ErAgTe2 (#113) / PBEsol / volume: 28 Å³/atom
BYNO (#225), +1.6% (001) biaxial strain / PET-OMAD-S (machine-learned potential) / volume: 15 Å³/atom [measured: unstrained Ba2YNbO6 (Fm-3m): volume = 14.99 Å³/atom (diffraction)]
YTeSe2O (#129) / r2SCAN / volume: 22 Å³/atom
Mg4RuAg3 (#123) / r2SCAN / volume: 17 Å³/atom
Sr4NbSb3O14 (Cm), +2% biaxial strain in the (001) plane / SevenNet-l3i5 (machine-learned potential) / volume: 15 Å³/atom
germanium (#191) / SOGGA / volume: 18 Å³/atom [measured: Ge (Fd-3m): volume = 22.63 Å³/atom (diffraction)]
antimony pentachloride (#14), at 4 gigapascals / LDA / volume: 22 Å³/atom [measured: SbCl5 (P21/c) at ambient pressure: volume = 27.27 Å³/atom (diffraction)]
Au7AgCuSn3 (Imm2) / r2SCAN / volume: 18 Å³/atom
Zr4Ta2SiC4 (#12), at 2 gigapascals / SevenNet-l3i5 (machine-learned potential) / volume: 15 Å³/atom
CaV4O10 (#25), nonmagnetic calculation / r2SCAN / volume: 13 Å³/atom
cadmium chloride (#166) / optB88-vdW / volume: 25 Å³/atom [measured: volume = 24.94 Å³/atom (diffraction)]
C5H3BrN2Se2 (#1), at 4 gigapascals / r2SCAN+D3(BJ) / volume: 12 Å³/atom
YSeCl (#59) / PET-OMat-S+D3(BJ) (machine-learned potential) / volume: 28 Å³/atom
CrMnAs2 (#31), +1% (100) biaxial strain / PBEsol / volume: 14 Å³/atom